DFT results

HfMoPb2S4 [P-6m2, No. 187], neutral vacant molybdenum site, 32-atom supercell by DFT-PBEsol -> density of states N(E) averaged over approximately EF ± 0.4 eV 0.521 states/eV per atom
spinel zinc gallate, nitrogen incorporated on the oxygen sublattice, 6.25% N substitution by PBE+D3(BJ) -> calculated widest band gap in the vicinity of the Fermi level 1.592 eV, calculated ε(lowest unoccupied) − ε(highest occupied) 0.000 eV
RhCo [R-3m, No. 166], (11-20) facet, 6.5 Å slab by DFT-PBE -> workfunction 4.5 eV
TiTaRu2 [P4/mmm, No. 123], (110) facet, 8.7 Å slab by DFT (r2SCAN) (remark: doubtful) -> density of states N(E) averaged over approximately EF ± 0.2 eV 0.641 states/eV per atom
α-Si3N4 [P31c], neutral N interstitial, 28-atom cell by DFT-PBEsol -> net spin magnetic moment per cell 1 Bohr magnetons, maximum atom-resolved spin moment 0.337 Bohr magnetons
ordered Si0.75Ge0.25 [P3m1, No. 156] by DFT (r2SCAN) -> formation energy per atom 0.0 eV atom⁻¹
Heusler TiRu2Al, gallium incorporated on the aluminum sublattice, 1 of 8 replaced by DFT (r2SCAN) -> unit cell dimension a 6.058 Å, average distance from the dopant site to its 8 nearest neighbors 2.630 Å, atomic volume change ΔΩ/Ω0 0.049 %
Co3Ga [P63/mmc, No. 194], (0001) facet, 8.1 Å slab by DFT (r2SCAN) -> magnetization M 1.2 μ_B/atom
ZrSnO4 [I41/a] by MACE-MPA-0 (machine-learned potential) (remark: doubtful: the cell and its end members may not have kept one structure) -> mixing energy relative to SnO2 and ZrO2 in the P42/nmc structure -16.03 meV/atom
γ′-Cu3Al, (001) facet, 13.7 Å slab by DFT-PBE -> mean nearest-neighbor separation 2.562 Å, separation of the film's two opposite outermost atomic planes 11.89 Å, separation of the closest pair of atoms 2.534 Å
HfGe3O8 [C2/m] by DFT (LDA) -> average nearest-neighbor distance around Ge (CN = 6) 1.899 Å
Fe5CuPd2N2 [I4/mmm, No. 139] by DFT-PBE -> magnetization M 1.4 μ_B/atom
HfPtSSe3 [Pm] by HSEsol -> calculated smallest valence-to-conduction band gap at the same k-point 1.099 eV
Ga2AlAs3 [I-4m2, No. 119], (100) facet, 10.2 Å slab by HSEsol -> calculated smallest valence-to-conduction band gap at the same k-point 1.861 eV
BiSb3 [R3m, No. 160], germanium incorporated on the antimony sublattice (next to 6 Sb), 1 of 21 replaced by DFT-PBE -> density of states N(E) averaged over approximately EF ± 0.4 eV 0.224 states/eV per atom
Al4P2AsSb [Cm], (010) surface, 10.1 Å film by hybrid DFT (HSE06) -> calculated smallest valence-to-conduction band gap at the same k-point 1.559 eV
tantalum tetratelluride [P4/mcc, No. 124] by DFT (r2SCAN) -> average volume per atom 30 Å3/atom [expt.: TaTe4 (P4cc): volume 28.89 Å³/atom (diffraction)]
InGaAlP3 [Imm2, No. 44], neutral vacant phosphorus site (next to 2 Al and 2 Ga), 30-atom cell, μi = μi(pure element) by DFT-PBE (remark: doubtful: it includes the strain energy of another functional's geometry) -> ΔEf 3.5 eV
perovskite calcium ruthenium trioxide, (100) facet, 5.5 Å slab by DFT (r2SCAN) -> maximum atom-resolved spin moment 0.978 Bohr magnetons
CrGe2Se3 [Immm, No. 71] by SCAN -> density of states N(E) averaged over approximately EF ± 0.4 eV 0.258 states/eV per atom, electron spin polarization in an energy window around EF 97.67 %, maximum atom-resolved spin moment 3.842 Bohr magnetons
bcc gold, (110) facet, 11.5 Å slab by PW91 (remark: doubtful: it includes the strain energy of another functional's geometry) -> surface formation energy 0.7 J/m² [expt.: Au (fcc, Fm-3m): mean surface energy 1.4 J/m² (solid surface tension)]
PdNiGe2 [P21/m, No. 11] by AM05 -> density of states N(E) averaged over approximately EF ± 0.2 eV 0.347 states/eV per atom
spinel cobalt(II,III) oxide, neutral nitrogen interstitial, 28-atom supercell by WC (remark: doubtful: the moment doesn't fit the electron count, so bands are partly filled on this k-mesh) -> net spin magnetic moment per cell 0.619 Bohr magnetons, maximum atom-resolved spin moment 2.315 Bohr magnetons
ordered Sc0.5Ga0.5N [Imma, No. 74], neutral vacant nitrogen site (next to 3 Ga and 3 Sc), 32-atom cell, μi = μi(pure element) by DFT-PBEsol -> ΔEf 2.5 eV
silica [Pna21, No. 33], (010) facet, 17.8 Å slab by DFT (LDA) -> calculated smallest valence-to-conduction band gap at the same k-point 4.349 eV [expt.: bulk SiO2 (P42/mnm): optical gap 8.75 eV (single crystal, 290 K, optical absorption threshold)]
ordered In0.5Ga1.5O3 [R3, No. 146] by HSE06@PBE -> calculated band gap Eg 3.8 eV [expt.: In0.5Ga1.5O3 (alloy): band gap 4.55 eV (film)]
ordered Si0.5Ge0.25Sn0.25 [R3m, No. 160] by MACE-MPA-0 (machine-learned potential) -> formation energy per atom 0.1 eV atom⁻¹
LiAg [I41/amd, No. 141], (001) facet, 6.0 Å slab by PBE+D4 -> calculated band gap Eg 0.0 eV
ZrSnS4 [P2/m, No. 10], 2D form, layer count 3 by hybrid DFT (HSE06) -> ionization potential (IP) 7.2 eV
chromium sulfide bromide [Pmmn, No. 59], 2D form, 1-layer-thick film by r2SCAN+rVV10 -> CBM depth below vacuum 5.4 eV
vanadium(III) oxychloride [Pmmn, No. 59], cobalt incorporated on the vanadium sublattice, 12.5% Co substitution by rev-vdW-DF2 -> density of states N(E) averaged over approximately EF ± 0.4 eV 0.722 states/eV per atom, electron spin polarization in an energy window around EF 80.23 %, net spin magnetic moment per cell 15.55 Bohr magnetons, maximum atom-resolved spin moment 2.348 Bohr magnetons
WMo2S4Se2 [P3m1, No. 156] by GFN1-xTB (tight binding) (remark: doubtful: it relaxed to a cell whose proportions differ from the given one's by over 8%) -> calculated widest band gap in the vicinity of the Fermi level 0.425 eV, calculated ε(lowest unoccupied) − ε(highest occupied) 0.425 eV